Calculated properties

Q: What does PBEsol give for Sr(OH)2 in Pnma?
A: The theoretical direct gap Eg^dir is 4.34 eV.

Q: What does r2SCAN+D3 give for CaCu5-type LaNi₅?
A: The atomic volume is 13.8 A^3/atom.
As measured, it has a volume of 14.46 Å³/atom (diffraction).

Task: estimate the PBEsol result for orthorhombic CsGdHgSe₃ (cesium gadolinium mercury selenide) in Cmcm.
Answer: unit-cell parameter a 4.251 Å, lattice constant b 15.845 Å and unit-cell edge length c 10.986 Å
When CsGdHgSe3 (Cmcm) is measured, a = 4.238, b = 15.73, c = 11.011 Å (153 K, diffraction, on the paper's own axes).

Q: What does r2SCAN+D4 give for tetragonal Sc-Co compound Sc₂Co in I4/mcm?
A: The local spin moment on Sc is 0.00 μ_B and the local spin moment on Co is 0.83 μ_B.

Q: What does r2SCAN give for LiNb3O8 in P21/c (remark: of the electrons alone, at long wavelengths)?
A: The index of refraction is 2.27 and the birefringence δ is 0.105.

Task: estimate the LDA result for rock-salt CoO in Fm3̄m.
Answer: E_form -0.80 eV/atom
In experiments on CoO (Fm-3m), the formation enthalpy is -239.3 kJ/mol (cubic, 298 K).

Q: What does BEEF-vdW give for monoclinic NaSmP₂S₆ in P2₁/c (remark: 4f levels left out)?
A: The theoretical direct gap Eg^dir is 2.88 eV.

Q: What does r2SCAN give for ReSi in P213?
A: The cohesive energy (Ec) is 6.40 eV/atom.

Task: estimate the AM05 result for CeRhIn5 in P4/mmm.
Answer: local spin moment on Ce 0.57 μ_B
As measured, it has an ordered moment of 0.54 μB (tetragonal HoCoGa5-type, single crystal, for Ce, 1.5 K, unpolarized single-crystal neutron diffraction).

Task: estimate the PET-OMATPES (a learned potential that was trained on r2SCAN), at its own relaxed structure and not DFT's result for MnSO4 in Cmcm.
Answer: atomic volume 11.9 A^3/atom
Experimentally, MnSO4 (Cmcm) has a volume of 12.09 Å³/atom (diffraction).

Task: estimate the B3LYP result for marcasite-type RuAs₂.
Answer: theoretical direct gap Eg^dir 1.90 eV

Task: estimate the r2SCAN+D4 result for hexagonal LiIO₃.
Answer: εs 7.7
In experiments on it, the static permittivity is 6.6 (for longitudinal-wave transducer element).

Q: What does mTASK give for monoclinic LaVI₅O₁₆ in P2₁/c (single point on the r2SCAN geometry)?
A: The theoretical energy band gap is 2.07 eV.

Task: estimate the r2SCAN result for gamma′-Ni3Al in Pm-3m.
Answer: atomic volume 11.0 A^3/atom

Task: estimate the r2SCANh result for tetragonal Sc-Au compound ScAu₂ in I4/mmm.
Answer: unit-cell parameter a 3.526 Å and unit-cell edge length c 8.790 Å
In the lab, ScAu2 (I4/mmm) shows a = 3.508, c = 8.725 Å (MoSi2 type).

Q: What does rVV10 give for Tl2TeI6 in P21/c?
A: The unit-cell parameter a is 7.789 Å, the lattice constant b is 8.315 Å, the unit-cell edge length c is 13.716 Å and the crystallographic angle β is 123.72 deg.
Measurements on it find a = 7.765, b = 8.174, c = 13.756 Å (X-ray powder diffraction, on the paper's own axes).

Task: estimate the HSE06 result for cubic Tl₂O₃ (thallium oxide) in Ia3̄.
Answer: unit-cell parameter a 10.555 Å
Measurements on it find a = 10.59 Å (D5_3 (bixbyite type), diffraction).

Task: estimate the revTPSS result for monoclinic CaB₃O₃(OH)₅·4H₂O in P2₁/c.
Answer: E_form -1.45 eV/atom

Task: estimate the r2SCAN, Reuss's bound, as under hydrostatic pressure result for trigonal Ca(OH)₂ in P3̄m1.
Answer: K0 34 GPa
Measurements on Ca(OH)2 (P-3m1) find a bulk modulus of 39.6 GPa (trigonal portlandite (brucite group), single crystal, Brillouin spectroscopy).

Q: What does BLYP give for spinel MnFe₂O₄ in Fd3̄m?
A: The c33 is 192 GPa, the c44 is 69.2 GPa and the c66 is 69.2 GPa.

Q: What does r2SCAN+D3 give for orthorhombic LuNiC₂ (lutetium nickel carbide) in Amm2?
A: The atomic volume is 11.3 A^3/atom.

Q: What does MS2 give for hexagonal Ti₅Ge₃ (titanium germanide) in P6₃/mcm?
A: The E_form is -0.78 eV/atom.
When it is measured, the formation enthalpy is -558.4 kJ/mol, or -0.7234 eV/atom (powder, 298 K, Knudsen effusion mass spectrometry).

Task: estimate the LDA result for hexagonal GaS.
Answer: clamped-ion dielectric permittivity ε(∞) 6.78
Experiment gives GaS (P63/mmc) an electronic permittivity of 5.3 (hexagonal, along c).

Task: estimate the HSE06, corrected for spin-orbit coupling result for defect chalcopyrite CdIn₂Te₄ in I4̄.
Answer: theoretical energy band gap 1.38 eV
Experiment gives it a band gap of 1.15 eV (293 K, indirect, unpolarized, optical absorption).

Task: estimate the vdW-DF3-opt2 result for rock-salt VN in Fm-3m.
Answer: atomic volume 8.6 A^3/atom
As measured, VN (Fm-3m) has a volume of 8.79 Å³/atom (diffraction).

Q: What does PBEsol give for RbOs₂O₆ beta-pyrochlore?
A: The local spin moment on Os is 0.00 μ_B.

Q: What does LAK give for B2 RhAl?
A: The unit-cell parameter a is 3.003 Å.
As measured, it has a = 2.981 Å (B2).

Task: estimate the vdW-DF-cx result for cubic La-Pd-Bi compound LaPdBi in F4̄3m.
Answer: K0 80 GPa

Q: What does PBE give for cubic GdN (gadolinium nitride) in Fm3̄m?
A: The E_form is -1.56 eV/atom.
In experiments on it, the formation enthalpy is -331 kJ/mol (rock salt).

Task: estimate the r2SCAN+rVV10 result for cubic Nd₂Zr₂O₇ (neodymium zirconium oxide) in Fd3̄m.
Answer: E_form -3.80 eV/atom
Measurements on Nd2Zr2O7 (Fd-3m) find a formation enthalpy of -967.24 kcal/mol (298 K).

Task: estimate the rVV10 result for hP12-WB₂.
Answer: c33 651 GPa, c44 216 GPa and c66 223 GPa

Q: What does r2SCAN0 give for L21-Ni₂TiAl?
A: The local spin moment on Ni is 0.62 μ_B.